DFT results

When the (0 1 0) facet of Sn2Ge3SeTe4 in Cm, no. 8 (film thickness 6.3 Å) is calculated with hybrid DFT (HSE06) (remark: doubtful: the k-mesh, or the interpolation on it, may be too coarse), the calculated smallest direct gap is 0.746 eV. When the (001) surface of Au in Fm-3m (14.6 Å film) is calculated with EAM (force field), the surface energy is 0.92 J/m2. As measured, Au (fcc, Fm-3m) has a mean surface energy of 1.4 J/m². When a neutral vacancy on the C sublattice (site 2 of 5) in Ta2Si3C5 in R3m, no. 160 (40-atom cell, μ_i = μ_i(pure element)) is calculated with DFT (PBEsol), the formation energy is 0.94 eV. When a neutral Mo vacancy in MoCr2Si6 in C222 (36-atom cell, from the pure elements) is calculated with TPSS (remark: doubtful: it includes the strain energy of another functional's geometry), the formation energy is 3.34 eV. When an In-on-Pb substitution in Sn2PbSi in Pmm2, no. 25 (25% In-doped) is calculated with DFT (PBEsol), the density of states within about 0.4 eV of the Fermi level is 0.201 states/eV per atom. When Si on a lattice site in carbon in Fd-3m, no. 227 (1/54 substitution) is calculated with DFT (PBEsol), the substitution energy is 4.30 eV. We ran DFT (r2SCAN) on a P-on-N substitution (next to 2 Nb and 4 Ta) in TaNbCN in Pmm2, no. 25 (25% P-doped) and found that its density of states within about 0.4 eV of the Fermi level is 0.340 states/eV per atom. We ran DFT (PBEsol) on IrCoSi4 in R-3m, no. 166 and found that its density of states within about 0.4 eV of the Fermi level is 0.340 states/eV per atom. When a neutral vacancy on the N sublattice (next to 3 Ge) in Ge5SiN8 in I-4, no. 82 (28-atom supercell) is calculated with TPSS, the net spin moment of the cell is 0.999 μB and the largest spin moment on one atom is 0.232 μB. When a neutral As-on-P antisite defect (site 3 of 3) in Ga6P5As in Pmm2, no. 25 (24-atom cell, μ_i = μ_i(pure element)) is calculated with PBEsol+D3 (remark: doubtful: it includes the strain energy of another functional's geometry), the formation energy is 0.08 eV. We ran DFT (LDA) on FeNi2GaN in P4/mmm, no. 123 and found that its magnetic moment is 0.38 μB/atom. We ran LAK on the (010) surface of In2Ga3P2As3 in Imm2 (4.1 Å film) and found that its calculated band gap is 1.56 eV. When a neutral vacancy on the B sublattice in CsBe2BO3F2 in R32, no. 155 (36-atom cell, μ_i = μ_i(pure element)) is calculated with DFT (PBEsol) (remark: doubtful: it includes the strain energy of another functional's geometry), the formation energy is 11.80 eV. When tolbachite (copper dichloride) is calculated with LDA (VWN), the largest spin moment on one atom is 0.041 μB. Experimentally, it has an ordered moment of 0.5 μB (for Cu, at 2 K, by neutron diffraction, on a powder). We ran DFT (LDA) on the (1 0 0) facet of Cr3Fe2 in C2/m, no. 12 (film thickness 11.4 Å) and found that its calculated band gap is 0.00 eV. When a Sn-on-Hf substitution (site 2 of 2) in Hf2ZrSe3Te3 in P3m1, no. 156 (1/8 substitution) is calculated with DFT (LDA), the density of states within about 0.4 eV of the Fermi level is 0.256 states/eV per atom. We ran DFT (PBE) on the (11-20) facet of CaAl2PbSi in P3m1, no. 156 (film thickness 6.5 Å) and found that its ionization potential is 3.94 eV. When the (001) surface of HfNi4As2 in P42/mnm (9.4 Å film) is calculated with DFT (PBEsol), the work function is 4.63 eV. We ran hybrid DFT (HSE06) on TiVO4 in Pmc21, no. 26 and found that its largest spin moment on one atom is 1.036 μB. We ran DFT (PBEsol) on the (11-20) facet of MgHgZnS3 in P3m1, no. 156 (film thickness 4.0 Å) and found that its calculated smallest direct gap is 2.762 eV. We ran DFT (PBE) on a neutral Ti vacancy (site 1 of 2) in HfZrTi2N4 in I-4m2 (32-atom cell) and found that its mean outward shift of the defect site's first shell of neighbours is 0.095 Å and its largest shift of a host atom is 0.102 Å. When the (11-20) facet of lithium gallium disulfide in P3m1, no. 156 (film thickness 3.8 Å) is calculated with PET-MAD-S 1.6 (machine-learned potential), the surface energy is 0.27 J/m2. We ran DFT (PBEsol) on the (11-20) surface of TlBiSe2 in R-3m (8.6 Å film) (remark: doubtful: it includes the strain energy of another functional's geometry) and found that its surface energy is 0.34 J/m2. We ran DFT (r2SCAN) on TaNbP2 in Pc, no. 7 and found that its formation energy is -1.07 eV/atom.